Calculated properties

Task: estimate the GAM result for Ba5AgZn4 (space group P4/mmm).
Answer: formation energy -0.02 eV per atom

Task: estimate the PET-OMat-S (machine-learned potential) result for AgAl3As2Se2 (space group P-4m2).
Answer: formation energy -0.53 eV per atom

Q: What does DFT-LDA give for C6H7ClO3 (space group P1) (remark: doubtful: it includes the strain energy of another functional's geometry)?
A: The formation energy is -0.37 eV per atom.

Task: estimate the GGA-PBEsol result for Sc2Ge2O7 (space group P4_32_12).
Answer: formation energy -2.59 eV per atom

Task: estimate the r2SCAN meta-GGA result for Ta2Nb2VN5 (space group P-6m2).
Answer: formation energy -1.34 eV per atom

Q: What does MACE-MPA-0 (machine-learned potential) give for LiAlO2 (space group R3m)?
A: The formation energy is -2.61 eV per atom.
In experiments on LiAlO2 (P41212), the formation enthalpy is -1190 kJ/mol (298 K, Kubaschewski's thermochemical tables).

Q: What does TM give for Pb3MoO6 (space group C2/m) (remark: doubtful: it includes the strain energy of another functional's geometry)?
A: The formation energy is -1.51 eV per atom.

Q: What does r2SCAN meta-GGA give for LaLu3As4 (space group Cmmm)?
A: The formation energy is -1.71 eV per atom.

Q: What does r2SCAN+SOC give for Ta3NbRu2 (space group P-1) (remark: doubtful: it includes the strain energy of another functional's geometry)?
A: The formation energy is -0.32 eV per atom.

Task: estimate the HSE06 hybrid DFT result for W2RuPd2Si4 (space group P3m1).
Answer: formation energy -0.03 eV per atom

Task: estimate the r2SCAN+D3(BJ) result for C16H8F2N2O2 (space group P21/c).
Answer: formation energy -0.29 eV per atom

Task: estimate the DFT-LDA result for Bi2O3 (space group R3m).
Answer: formation energy -1.07 eV per atom
In experiments on Bi2O3 (monoclinic, P21/c), the formation enthalpy is -1.19 eV/atom (298 K).

Q: What does rVV10 give for C24F16N2 (space group P21/c)?
A: The formation energy is -0.70 eV per atom.

Task: estimate the rev-vdW-DF2 result for CIP (space group Pmmn).
Answer: formation energy 0.86 eV per atom

Q: What does HSE06 hybrid DFT give for Ru2PtAl4 (space group R-3m)?
A: The formation energy is -0.79 eV per atom.

Task: estimate the HSE06 hybrid DFT result for Bi3Se4 (space group R-3m) (remark: doubtful: it includes the strain energy of another functional's geometry).
Answer: formation energy -0.28 eV per atom
In the lab, it shows a formation enthalpy of -204.5 kJ/mol (powder, 298 K, EMF of concentration cells).

Q: What does DFT-LDA give for CaZrN2 (space group I-42d) (remark: doubtful: it includes the strain energy of another functional's geometry)?
A: The formation energy is -1.61 eV per atom.

Task: estimate the r2SCAN meta-GGA result for PbLaPSe (space group R3m).
Answer: formation energy -1.31 eV per atom

Q: What does GGA-PBEsol give for KIrO2 (space group P-3m1)?
A: The formation energy is -0.88 eV per atom.

Q: What does HSE06 hybrid DFT give for MgCu5 (space group P-62m) (remark: doubtful: it includes the strain energy of another functional's geometry)?
A: The formation energy is -0.03 eV per atom.

Q: What does GGA-PBEsol give for BaGa2HfO6 (space group R-3)?
A: The formation energy is -2.63 eV per atom.

Q: What does AM05 give for CoNi4Ru2Ge4 (space group P3m1) (remark: doubtful: it includes the strain energy of another functional's geometry)?
A: The formation energy is -0.20 eV per atom.

Task: estimate the revTPSS result for Y2Si2O7 (space group Fd-3m) (remark: doubtful: it includes the strain energy of another functional's geometry).
Answer: formation energy -3.19 eV per atom

Task: estimate the SCAN result for Ti2SnP (space group P6_3/mmc).
Answer: formation energy -0.87 eV per atom